DFT results

O10P2Pb2U [No. 12] by DFT (r2SCAN) -> E_form -2.43 eV per atom
Sb4Te3 [R-3m] by DFT-LDA (remark: doubtful: it includes the strain energy of another functional's geometry) -> E_form -0.08 eV per atom
ZrNi2P2 [I4/mmm] by LAK -> E_form -0.80 eV per atom
FeCo2Ir2ZnGa2 [Imma] by hybrid DFT (HSE06) (remark: doubtful: it includes the strain energy of another functional's geometry) -> E_form -0.42 eV per atom
CdMnO5Sr2 [No. 71] by vdW-DF2 (remark: not the ground state) -> E_form -2.28 eV per atom
InMnNNi2 [No. 123] by hybrid DFT (HSE06) (remark: doubtful: it includes the strain energy of another functional's geometry) -> E_form -0.17 eV per atom
FeMnTa4V2 [No. 123] by SevenNet-0 (machine-learned potential) -> E_form -0.16 eV per atom
AgCuIn2S4 [No. 121] by DFT (r2SCAN) -> E_form -0.61 eV per atom
Nb8Pt [No. 69] by hybrid DFT (HSE06) -> E_form -0.21 eV per atom
Ag5Al6 [Immm] by MACE-MPA-0 (machine-learned potential) (remark: doubtful: it relaxed to a cell whose proportions differ from the given one's by over 8%) -> E_form 0.01 eV per atom
In3P2Sb [No. 139] by DFT (r2SCAN) -> E_form -0.01 eV per atom
Ba2MnO6U [No. 225] by hybrid DFT (HSE06) (remark: doubtful: it includes the strain energy of another functional's geometry) -> E_form -3.04 eV per atom
Cu5Pd [No. 189] by PET-MAD-S 1.6 (machine-learned potential) -> E_form -0.06 eV per atom
CuIn3Nd [No. 107] by DFT (PBEsol) -> E_form -0.34 eV per atom
NiW [No. 221] by DFT-LDA (remark: doubtful: it includes the strain energy of another functional's geometry) -> E_form 0.30 eV per atom
LaS4V [No. 88] by optPBE-vdW -> E_form -1.44 eV per atom
Cu2I4Zn [No. 42] by MACE-MPA-0+D3(BJ) (machine-learned potential) -> E_form -0.56 eV per atom
ZrTiTa2Si4Ge4 [Pmm2] by DFT (PBEsol) -> E_form -0.42 eV per atom
Au2In2NiPd3 [No. 38] by DFT (PBEsol) -> E_form -0.30 eV per atom
D019 InNi3 by DFT-LDA (remark: doubtful: it includes the strain energy of another functional's geometry) -> E_form -0.04 eV per atom; vs measured: formation enthalpy -46.93 kJ/mol (298.15 K, experimental value quoted from Schmid)
Pt2PdNi3 [P3m1] by r2SCAN+rVV10 (remark: doubtful: it includes the strain energy of another functional's geometry) -> E_form 0.00 eV per atom
F6InIr [No. 148] by MS2 (remark: doubtful: it includes the strain energy of another functional's geometry) -> E_form -1.77 eV per atom
Pb2TcO4 [I4/mmm] by OFR2 (remark: doubtful: it includes the strain energy of another functional's geometry) -> E_form -1.27 eV per atom
Ni2Si2Ta [No. 139] by DFT (PBEsol) -> E_form -0.58 eV per atom